Computed values

HSEsol predicts that a sheet of SnBiSbTe4 has a theoretical E_gap of 0.37 eV.
optB88-vdW gives ordered Mg0.25Zn0.75Se (Pm-3m, cubic) a theoretical E_gap of 0.00 eV.
Measurements on bulk Ga2O3 (α, corundum, R-3c) find a band gap of 5.1 eV. BLYP gives a (0001) slab of alpha-Ga2O3 (d_slab = 9.0 Å) a theoretical E_gap of 2.88 eV.
r2SCAN+D3(BJ) gives BaGa5 (P6/mmm) a theoretical E_gap of 0.00 eV.
PBE+D3 gives a (100) slab of SrAl4 (I4/mmm, tetragonal) (d_slab = 4.4 Å) a theoretical E_gap of 0.00 eV.
LDA gives CoV2Se4 (C2/m, monoclinic) a theoretical E_gap of 0.00 eV.
LDA gives a (11-20) slab of Cd2ZnS2Se (P3m1, trigonal) (d_slab = 8.3 Å) a theoretical E_gap of 1.53 eV.
HSE06 gives a (010) slab of ordered NbAs1.5P0.5 (Cm, monoclinic) (d_slab = 8.3 Å) a theoretical E_gap of 0.00 eV.
LAK gives a (010) slab of AgPS3 (C2/m, monoclinic) (d_slab = 6.7 Å) a theoretical E_gap of 2.25 eV.
r2SCAN predicts that vacancy-ordered double perovskite Rb2SnBr6 (Fm-3m) has a theoretical E_gap of 1.59 eV.
As measured, bulk MgSiO3 (enstatite, Pbca) has a band gap of 8.8 eV (300 K, normal-incidence specular reflectance). HSE06@PBE predicts that a (0001) slab of akimotoite (MgSiO3) (R-3, rhombohedral) (d_slab = 4.6 Å) has a theoretical E_gap of 4.67 eV.
HSE06@PBE predicts that NbSeSBr2 (P-1, triclinic) has a theoretical E_gap of 1.90 eV.
PBEsol predicts that a (100) slab of ordered W0.25Mo0.75 (C2/m, monoclinic) (d_slab = 4.4 Å) has a theoretical E_gap of 0.00 eV.
In experiments on GeSe (Pnma), the band gap is 1.26 eV (nanostructure, 4 layers, diffuse reflectance). LDA predicts that a free-standing 2D crystal of orthorhombic GeSe (4-layer-thick film) has a theoretical E_gap of 0.78 eV.
Experiment gives LaOI (P4/nmm) an optical gap of 4.82 eV (powder, diffuse reflectance edge). LDA gives LaOI (P4/nmm, tetragonal) a theoretical E_gap of 3.06 eV.
PBEsol predicts that a (110) slab of CoPd2Ni (Pmmm, orthorhombic) (d_slab = 6.4 Å) has a theoretical E_gap of 0.00 eV.